As measured, GaAs (F-43m) has a surface energy of 0.76 J/m² ((110) face, fracture surface energy). Within bond-order (force field), the wurtzite GaAs(11$\bar{2}$0) surface (space group P6$_{3}$mc, #186) (8.0 Å film) is found to have a surface energy γ of 1.1 J m⁻².
Within PBE+D3(BJ), a freestanding sheet of ZrTe$_{2}$ (space group P$\bar{3}$m1, #164) (3 layers) is found to have a mean NN distance of 2.890 Å, a thickness between the outermost atoms of 16.84 Å and a mean interlayer d-spacing of 6.585 Å.
Al3AsSb2 (space group Imm2) was studied in PBE+D3(BJ), where its calculated smallest valence-to-conduction band gap at the same k-point equals 1.125 eV.
ZrTi$_{2}$Cr$_{2}$N$_{5}$ (space group R3m, #160) was studied in DFT (LDA), where its DOS near E$_{F}$ (about ±0.4 eV) equals 0.572 states/eV per atom, its DOS spin polarization near E$_{F}$ equals 23.62 % and its largest local spin magnetic moment μ$_{spin}$ equals 2.026 μ_B.
Within DFT-PBE, Zn substituting for Si in CaGeSi (space group Cm) (1 in 12) is found to have a ΔE$_{sub}$ of 0.5 eV.
Within DFT-PBEsol, the ordered Ge$_{0.5}$Si$_{0.5}$O$_{2}$(001) surface (space group P2$_{1}$/c, #14) (9.4 Å film) is found to have a valence band maximum below the vacuum level of 7.2 eV.
Within DFT-PBEsol, the Ti$_{2}$CN(110) surface (space group P4/mmm, #123) (4.2 Å film) is found to have a surface energy γ of 1.8 J m⁻².
The $\mathrm{Fe_{Mo}}$ defect in HfMoSi$_{2}$C$_{4}$ (space group P3m1, #156) (1 in 4) was studied in DFT-PBEsol (remark: doubtful: it includes the strain energy of another functional's geometry), where its ΔE$_{sub}$ equals 0.0 eV.
Within rev-vdW-DF2, the Li$_{2}$AgGe(0001) surface (space group R$\bar{3}$m, #166) (14.4 Å film) is found to have a workfunction of 3.1 eV.
TiTaO$_{4}$ (space group Cmmm, #65) was studied in DFT-PBEsol (remark: doubtful), where its DOS near E$_{F}$ (about ±0.4 eV) equals 0.477 states/eV per atom and its DOS spin polarization near E$_{F}$ equals 33.20 %.
the ordered Mg$_{0.5}$Zn$_{0.5}$O(010) surface (space group Cm, #8) (6.5 Å film) was studied in DFT-PBE, where its EA equals 3.5 eV.
Measurements on PdSi (Pnma) find a volume of 14.51 Å³/atom (diffraction). Within MACE-MPA-0 (machine-learned potential), PdSi (space group P4/nmm) is found to have a mean atomic volume of 14 Å³/atom.
When CaCl2 (Pnnm) is measured, the volume is 28.09 Å³/atom (diffraction). Within r²SCAN+rVV10, CaCl2 (space group P-3m1) is found to have a mean atomic volume of 28 Å³/atom.
Within MACE-MPA-0 (machine-learned potential), the Al$_{3}$N$_{2}$As(100) surface (space group Imm2, #44) (6.6 Å film) is found to have a surface energy γ of 1.0 J m⁻².
Within PBE+D3(BJ), WSSe (space group Cm, #8) is found to have a mean atomic volume of 19 Å³/atom.
The $\mathrm{Cd_{Ga}}$ defect (site 2 of 2) in Ga$_{2}$AlInO$_{6}$ (space group R3, #146) (1 in 8) was studied in PBE+D3, where its net spin magnetization integrated over the cell equals 1 μ_B and its largest local spin magnetic moment μ$_{spin}$ equals 0.100 μ_B.